* KNaZnO2 [C2/m]: r2SCAN meta-GGA calculated density 3.530 g/cm^3, avg. NN distance r_NN 2.175 Å, lattice parameter a 12.27 Å, lattice parameter b 3.470 Å, lattice constant c 8.695 Å, interaxial angle β in the conventional cell 125.8 deg
* Cs2TlBiCl6 [Fm-3m]: r2SCAN meta-GGA calculated density 3.978 g/cm^3, avg. NN distance r_NN 3.000 Å, lattice parameter a 11.42 Å, mean distance between the bismuth site and the 6 closest atoms 2.701 Å
* F6TiY [Fm-3m], -1% biaxial strain in the (110) plane: r2SCAN meta-GGA calculated density 2.957 g/cm^3
* BaGaGeF [P4/nmm]: r2SCAN meta-GGA calculated density 5.609 g/cm^3, avg. NN distance r_NN 2.633 Å, lattice parameter a 4.257 Å, mean distance between the gallium site and the 4 closest atoms 2.634 Å
* Cr2Te [Cmcm]: DFT (PBEsol) (remark: doubtful) calculated density 7.018 g/cm^3, avg. NN distance r_NN 2.494 Å, lattice parameter a 3.778 Å, lattice parameter b 15.33 Å, lattice constant c 3.785 Å, mean distance between the chromium site and the 10 closest atoms 2.688 Å
* CrIrZn4 [C2/m]: DFT (PBEsol) (remark: not the ground state) calculated density 10.42 g/cm^3, avg. NN distance r_NN 2.482 Å, lattice parameter a 8.945 Å, lattice parameter b 4.196 Å, lattice constant c 5.335 Å, interaxial angle β in the conventional cell 126.4 deg
* double perovskite FeMoO6Pb2: r2SCAN meta-GGA calculated density 8.753 g/cm^3, avg. NN distance r_NN 2.126 Å, lattice parameter a 7.950 Å, mean distance between the lead site and the 12 closest atoms 2.811 Å
* Al3Co3Nb2 [P4mm]: r2SCAN meta-GGA calculated density 6.756 g/cm^3, avg. NN distance r_NN 2.557 Å, lattice parameter a 3.814 Å, lattice constant c 7.494 Å, mean distance between the niobium site and the 12 closest atoms 2.688 Å
* Ag2CuS3SeV [Cm]: DFT (PBEsol) calculated density 4.483 g/cm^3, avg. NN distance r_NN 2.305 Å, lattice parameter a 8.182 Å, lattice parameter b 8.375 Å, lattice constant c 5.466 Å, interaxial angle β in the conventional cell 91.98 deg
* F6PtZn [R-3]: DFT (PBEsol) calculated density 6.230 g/cm^3, avg. NN distance r_NN 1.955 Å, lattice parameter a 5.022 Å, lattice constant c 13.71 Å, mean distance between the zinc site and the 6 closest atoms 2.021 Å; vs measured: density 6.31 g/cm³ (LiSbF6 type, powder), a = 4.98, c = 13.82 Å (diffraction)
* Cd2SeSn2Te3 [I4/mmm]: r2SCAN meta-GGA calculated density 6.648 g/cm^3, avg. NN distance r_NN 3.016 Å, lattice parameter a 6.112 Å, lattice constant c 12.36 Å, mean distance between the cadmium site and the 6 closest atoms 3.069 Å
* B1 yttrium monotelluride: r2SCAN meta-GGA calculated density 6.135 g/cm^3, avg. NN distance r_NN 3.083 Å, lattice parameter a 6.166 Å, mean distance between the tellurium site and the 6 closest atoms 3.083 Å; vs measured: a = 6.093 Å